First-principles data

We ran MACE-MPA-0 (machine-learned potential) on B3AlN3As (space group Cm) and found that its bulk modulus is 183 GPa.

In the lab, unstrained Mg2PN3 (Cmc21) shows a volume of 10.87 Å³/atom (diffraction). We ran PET-MAD-S 1.6 (machine-learned potential) on Mg2PN3 (space group Cmc21) (+1% biaxial strain in the (100) plane) and found that its volume is 11 Å³/atom.

We ran BEEF-vdW on Ra2YSbO6 (space group Fm-3m) and found that its shear modulus (Hill average) is 78.50 GPa, its Young's modulus (Hill average) is 194.3 GPa, its Poisson's ratio (Hill average) is 0.238, its longitudinal speed of sound in a polycrystal is 5.374 km/s and its transverse speed of sound in a polycrystal is 3.152 km/s.

When GaScAl2N4 (space group Cm) is calculated with HSE06, the calculated band gap is 3.3 eV.

We ran MACE-MPA-0 (machine-learned potential) on Zn2Al3GaO8 (space group R-3m) and found that its bulk modulus is 184 GPa.

We ran PBEsol on SrBe2As2 (space group I4/mmm) and found that its volume is 18 Å³/atom.

In experiments on Y2C (R-3m), the volume is 22.71 Å³/atom (diffraction). When Y2C (space group P-3m1) is calculated with r2SCAN, the volume is 23 Å³/atom.

Measurements on SiO2 (phase not stated) find a bulk modulus of 37.8 GPa (298 K, crystalline, molar volume 22.69 cm3). We ran PBEsol on SiO2 (space group I41/amd) and found that its bulk modulus is 237 GPa.

We ran HSE06 on Ti3TaIn2 (space group P4/mmm) and found that its bulk modulus is 121 GPa.

When Cs4PI (space group R-3m) is calculated with HSE06, the formation energy is -0.7 eV/atom.

We ran r2SCAN on Ta2W3CN4 (space group P-6m2) (cell parameters taken from Ta2Nb3CN4) and found that its density of states within about 0.2 eV of the Fermi level is 0.372 states/eV per atom.

When Hf4Au4In3Ga (space group P-43m) is calculated with HSE06, the formation energy is -0.5 eV/atom.

When BaCaZn2Ge2 (space group P-3m1) is calculated with r2SCAN, the density of states within about 0.2 eV of the Fermi level is 0.170 states/eV per atom.

We ran r2SCAN on Hf2TaC3 (space group P-3m1) and found that its elastic constant C33 is 558.4 GPa, its elastic constant C44 is 229.4 GPa, its Poisson's ratio (Hill average) is 0.192, its longitudinal speed of sound in a polycrystal is 6.574 km/s, its transverse speed of sound in a polycrystal is 4.059 km/s and its elastic Debye temperature is 583.1 K.

When Cs2Cu2SSe (space group Amm2) is calculated with PBEsol (remark: doubtful), the hole mass (harmonic mean over directions) is 0.504 m_e.

When CsLuO2 (space group P63/mmc) (on the lattice of RbLuO2) is calculated with r2SCAN, the calculated smallest direct gap is 3.404 eV.

When Ag2P (space group Fm-3m) is calculated with HSE06, the density of states within about 0.4 eV of the Fermi level is 0.383 states/eV per atom and the highest zone-centre vibration of the computed cell is 241.4 cm⁻¹.

Measurements on CaSi2 (layered Zintl phase, R-3m) find a highest zone-centre phonon of 415 cm⁻¹ (powder, Raman spectroscopy). When AlB2-type CaSi2 (space group P6/mmm) is calculated with r2SCAN (remark: without LO-TO splitting), the highest zone-center phonon is 440 cm-1.

When SnPtS2Se2 (space group C2/m) is calculated with LDA, the volume is 22 Å³/atom.

When V4Ge3Sn (space group R3m) is calculated with HSE06, the formation energy is 0.1 eV/atom.

We ran HSE12 on Ta2NbIn (space group P4/mmm) (on the lattice of Zr2NbIn) (remark: doubtful) and found that its mean Fermi velocity is 4.428 10⁵ m/s.

When Ti2IrN (space group R-3m) is calculated with PET-OMat-S (machine-learned potential), the shear modulus (Hill average) is 120.3 GPa, the Young's modulus (Hill average) is 307.5 GPa, the elastic constant C11 is 421.3 GPa, the elastic constant C12 is 115.8 GPa, the elastic constant C13 is 129.9 GPa and the elastic constant C33 is 491.6 GPa.

We ran r2SCAN on FeSi-type RuGe (-1% axial strain in the [001] direction) and found that its density is 10.12 g/cm³, its mean distance to the nearest neighbour is 2.447 Å, its shortest distance from Ge to its first shell of neighbours is 2.447 Å, its longest distance from Ge to its first shell of neighbours is 3.033 Å and its mean transverse strain is 0.370 %.

We ran PBEsol on MgZn4Se2Te3 (space group I-4m2) (-2.4% axial strain in the [001] direction) and found that its calculated band gap is 1.2 eV.